Task: estimate the r2SCAN result for cubic Mn$_{2}$HfAl [#225].
Answer: enthalpy of formation -0.20 eV atom⁻¹

Q: What does r2SCAN give for orthorhombic LaTiVO$_{6}$ [#33]?
A: The calculated minimum direct band gap is 2.85 eV.

Task: estimate the r2SCAN+rVV10 result for tetragonal Sc$_{4}$RuIrCuCd [#123].
Answer: cell volume per atom 17.6 A^3/atom

As measured, AgAlTe2 (I-42d) has a volume of 29.31 Å³/atom (diffraction).
Q: What does r2SCAN+rVV10 give for tetragonal silver aluminum ditelluride [#122]?
A: The cell volume per atom is 30.2 A^3/atom.

Q: What does r2SCAN give for tetragonal CrNb$_{9}$O$_{7}$ [#123]?
A: The enthalpy of formation is -1.77 eV atom⁻¹.

Task: estimate the r2SCAN+U+rVV10 result for monoclinic Cr$_{3}$O$_{8}$ [#12].
Answer: calculated minimum direct band gap 0.92 eV

Task: estimate the HSE06, with r2SCAN's spin-orbit correction result for rhombohedral Ga$_{6}$AlAs$_{7}$ [#160].
Answer: calculated energy gap of the cell's light-absorbing material 1.36 eV

Q: What does r2SCAN+rVV10 give for a (103)-oriented orthorhombic NbSbS$_{3}$ surface [#62]?
A: The surface energy is 0.41 J m-2.

Q: What does r2SCAN+U give for monoclinic Cu$_{2}$NiO$_{3}$ [#15]?
A: The net magnetic moment μ is 0.00 Bohr magnetons per atom.

Task: estimate the r2SCAN result for trigonal Mg$_{2}$ZrAu [#164].
Answer: enthalpy of formation -0.27 eV atom⁻¹

Task: estimate the r2SCAN+rVV10 result for orthorhombic magnesium tellurite [#36].
Answer: cell volume per atom 15.1 A^3/atom

Q: What does r2SCAN give for triclinic Ba$_{3}$MoS$_{6}$ [#1]?
A: The cell volume per atom is 29.6 A^3/atom.

Task: estimate the r2SCAN result for orthorhombic MgSnP$_{2}$ [#33].
Answer: cell volume per atom 25.0 A^3/atom

Q: What does r2SCAN+rVV10 give for tetragonal Cs$_{2}$MnGaO$_{4}$(OH)$_{4}$ [#82]?
A: The enthalpy of formation is -1.50 eV atom⁻¹.

Task: estimate the r2SCAN+U+rVV10 result for triclinic CoSbF$_{6}$ [#2].
Answer: cell volume per atom 13.7 A^3/atom

Task: estimate the r2SCAN+D4 result for trigonal TiAg$_{2}$ [#164].
Answer: enthalpy of formation 0.12 eV atom⁻¹

Q: What does r2SCAN+rVV10 give for monoclinic GeAs$_{2}$S$_{5}$ [#13]?
A: The net magnetic moment μ is 0.00 Bohr magnetons per atom.

Q: What does r2SCAN give for Ca3Pm3TlCSbN [P4mm]?
A: The cell volume per atom is 24.7 A^3/atom.

Q: What does r2SCAN give for a (11-1)-oriented monoclinic Nb$_{2}$V$_{4}$O$_{9}$ surface [#9] (remark: may be polar)?
A: The surface energy is 1.50 J m-2.

Q: What does r2SCAN+U give for monoclinic MnGa$_{3}$O$_{6}$ [#15]?
A: The cell volume per atom is 10.6 A^3/atom.

Task: estimate the r2SCAN result for monoclinic RbNaCoMnSe$_{3}$ [#11].
Answer: cell volume per atom 28.6 A^3/atom

Task: estimate the r2SCAN result for hexagonal Co$_{2}$CrGe [#194].
Answer: B$_{0}$ 146 GPa

Task: estimate the r2SCAN result for orthorhombic RbBaFe$_{3}$O$_{6}$ [#20].
Answer: cell volume per atom 18.5 A^3/atom

Task: estimate the r2SCAN+U+rVV10 result for monoclinic SnV$_{2}$O$_{4}$ [#14].
Answer: enthalpy of formation -2.20 eV atom⁻¹

Q: What does r2SCAN+U give for orthorhombic Li$_{2}$Mn$_{2}$(SO$_{4}$)$_{3}$ [#60]?
A: The maximum local moment m$_{max}$ is 4.23 Bohr magnetons, the net magnetization is 0.00 T and the energy change from FM to the most stable non-FM ordering is -4 meV per magnetic atom.

Q: What does r2SCAN+rVV10 give for Sb2TeS2 [R3m]?
A: The enthalpy of formation is -0.21 eV atom⁻¹.

Q: What does HSE06 give for rhombohedral Mg$_{5}$VO$_{6}$ [#166]?
A: The calculated band gap is 3.07 eV.

Q: What does r2SCAN+U give for monoclinic Cr$_{2}$GeO$_{5}$ [#9]?
A: The net magnetic moment μ is 0.00 Bohr magnetons per atom.

Task: estimate the r2SCAN result for defect chalcopyrite cadmium gallium telluride.
Answer: electronic contribution to the dielectric constant from r2SCAN 8.52

Task: estimate the HSE06 result for monoclinic Ba$_{3}$RuO$_{6}$ [#14].
Answer: calculated minimum direct band gap 1.36 eV

Q: What does r2SCAN give for a (110)-oriented tetragonal barium dicarbide surface [#139]?
A: The E$_{vac}$ − E$_{VBM}$ is 4.39 eV.

Task: estimate the r2SCAN result for FeAgAl2 [P4/mmm].
Answer: mass density 6.46 g cm⁻³, formation energy ΔE$_{cp}$ relative to the most competing phases 41 meV per atom, cohesive energy of the solid 3.83 eV atom⁻¹ and DOS at E$_{F}$ 0.30 per eV per atom